First-principles data

At the PBE+U level, SrMg₃Ni₂O₆ [Cm, #8] shows a largest atomic spin magnetic moment of 1.760 μ_B.
At the r2SCAN meta-GGA level, BaCrO₃ [P-3m1, #164] shows a largest atomic spin magnetic moment of 2.710 μ_B.
According to r2SCAN meta-GGA, Ni₂Zn₂Ta₂O₉ [P-3c1, #165] has a largest atomic spin magnetic moment of 1.690 μ_B.
At the RPBE level, PbCaFeNbO₆ [F-43m, #216] shows a largest atomic spin magnetic moment of 4.036 μ_B.
At the PBE+U level, Eu7Co4InGe12 [P4/m] shows a largest atomic spin magnetic moment of 6.710 μ_B.
According to r2SCAN meta-GGA, Li2HgCrF7 [Ima2] has a largest atomic spin magnetic moment of 2.850 μ_B.
According to DFT (PBE), La3Co13B2 [P6/mmm] has a largest atomic spin magnetic moment of 1.540 μ_B.
At the r2SCAN meta-GGA level, KNaNiF₄ [Fmm2, #42] (-1% biaxial strain parallel to (001)) shows a largest atomic spin magnetic moment of 1.698 μ_B, an E_strain of 1.534 meV per atom and an average in-plane stress (σ_xx + σ_yy)/2 (tensile > 0) of -1.450 GPa.
At the HSEsol level, a sheet of NdLaCl4 shows a largest atomic spin magnetic moment of 3.498 μ_B.
At the DFT (PBE) level, TiVO₄ [Cm, #8] (+1.2% biaxial strain parallel to (010)) shows a largest atomic spin magnetic moment of 0.725 μ_B, an E_strain of 3.057 meV per atom and an average in-plane stress (σ_xx + σ_yy)/2 (tensile > 0) of 3.447 GPa.
In experiments on CrI2 (Cmc21), the ordered moment is 2.95 μB (for Cr, 8 K, time-of-flight neutron powder diffraction). According to r²SCAN+D3(BJ), CrI₂ [P2₁, #4] has a largest atomic spin magnetic moment of 3.811 μ_B.
According to DFT (PBE), V₃Mn₃B₄ [Amm2, #38] has a largest atomic spin magnetic moment of 1.760 μ_B.
When MnS2 (Pa-3) is measured, the ordered moment is 5 μB (for Mn, 4.2 K). According to rev-vdW-DF2, MnS2 [Pnnm] (remark: not the ground state) has a largest atomic spin magnetic moment of 0.974 μ_B and a relative energy (pyrite phase = 0) of -82.60 meV per atom.
At the DFT (PBE) level, Ti₂WFe₉ [R3m, #160] shows a largest atomic spin magnetic moment of 2.040 μ_B.
According to r2SCAN meta-GGA, NaTi2V6O13 [P1] has a largest atomic spin magnetic moment of 2.140 μ_B.
At the DFT (PBE) level, CrGaO3 [R32] (+2.25% biaxial strain in the (0001) plane) shows a largest atomic spin magnetic moment of 2.953 μ_B.
Measurements on Ho2O2Se (P-3m1) find an ordered moment of 9.3 μB (for Ho, 1.5 K). At the LAK level, Ho₂O₂Se [P-3m1, #164] shows a largest atomic spin magnetic moment of 3.865 μ_B.
Experiment gives MnO2 (rutile, P42/mnm) at ambient pressure an ordered moment of 2.34 μB (for Mn, neutron scattering). According to DFT-LDA, MnO₂ [P4₂nm, #102] (at p = 4 GPa) has a largest atomic spin magnetic moment of 2.617 μ_B.
According to HSEsol, NaFeAsO₄ [Pnma, #62] (remark: not the ground state) has a largest atomic spin magnetic moment of 3.465 μ_B.
According to DFT (PBE), Na₂NiTiO₄ [P2/m, #10] ((100) plane strained biaxially by +1.5%, remaining dimensions unchanged) has a largest atomic spin magnetic moment of 1.555 μ_B, an E_strain of 3.564 meV per atom and an average in-plane stress (σ_xx + σ_yy)/2 (tensile > 0) of 3.973 GPa.
According to DFT (PBEsol), Hf2RuTiO8 [C222] (remark: doubtful) has a largest atomic spin magnetic moment of 1.081 μ_B.
According to PBE0, CdMnS₂ [Cm, #8] has a largest atomic spin magnetic moment of 4.453 μ_B.
At the r2SCAN meta-GGA level, GeCr₂O₄ [I2₁2₁2₁, #24] shows a largest atomic spin magnetic moment of 3.690 μ_B.
Measurements on NaFeO2 (β, Pna21) find an ordered moment of 4.2 μB (for Fe, 290 K). At the rev-vdW-DF2 level, NaFeO₂ [R-3m, #166] (↑↓↑↓ spin stacking of (10-11) planes) shows a largest atomic spin magnetic moment of 0.986 μ_B.